K2B4O7 [P-1] was studied in r2SCAN, where its cell volume per atom equals 11.9 A^3/atom. Experimentally, K2B4O7 (P-1) has a volume of 11.92 Å³/atom (diffraction).
AlAsO3 [R-3] was studied in r2SCAN, where its calculated density equals 3.81 g/cm³, its energy relative to competing phases equals -2 meV atom⁻¹ and its cohesive energy per atom equals 5.29 eV per atom.
alpha-Li3BO3 was studied in HSE06, where its calculated minimum direct band gap equals 7.27 eV.
MgPtO3 [R3c] was studied in HSE06, where its calculated energy band gap equals 2.82 eV.
Within G0W0 from HSE06, Li2Mn3F8 [P-1] is found to have a G0W0/HSE06 lowest spin-allowed direct bandgap of 7.84 eV, a spin splitting of the conduction band edge (HSE06+G0W0) of 0.26 eV, a bandgap from single-shot GW on top of HSE06 of 7.53 eV and a VBM spin splitting (G0W0, HSE06 starting point) of 0.28 eV.
Within r2SCAN, MnPd3O8 [R-3m] is found to have a largest local moment of 2.53 μ_B, a μ_0M of 0.00 T and an energy of the lowest non-ferromagnetic order relative to the ferromagnetic state of -17 meV per magnetic atom.
A (10-11) slab of omega-Zr was studied in r2SCAN, where its work function equals 3.78 eV. When Zr (phase not stated) is measured, the work function is 4.12 eV (Richardson value, thermionic emission).
Within r2SCAN, Tm2Pd2In [P4/mbm] is found to have a calculated density of 10.50 g/cm³, an energy relative to competing phases of -20 meV atom⁻¹ and a DOS(E_F) of 0.46 per eV per atom.
Within r2SCAN, Rb2KAsF6 [Fm-3m] is found to have a calculated density of 3.54 g/cm³, an energy relative to competing phases of 76 meV atom⁻¹ and a cohesive energy per atom of 3.71 eV per atom.
Zn2Fe2OTe3 [P-4m2] was studied in the RPA on the spins' coupling (on r2SCAN+U's orbitals), where its FM stabilisation energy in the random-phase approximation (RPA) equals -149 meV per magnetic atom.
BeGeP2 [I-42d] (compare: mixture) was studied in PBEsol against the same mixture relaxed again, where its formation energy with respect to competing phases (PBEsol) equals -29 meV atom⁻¹.
HfZrC [Imma] was studied in r2SCAN, where its calculated density equals 9.20 g/cm³, its energy relative to competing phases equals 11 meV atom⁻¹, its cohesive energy per atom equals 7.31 eV per atom and its DOS(E_F) equals 0.31 per eV per atom.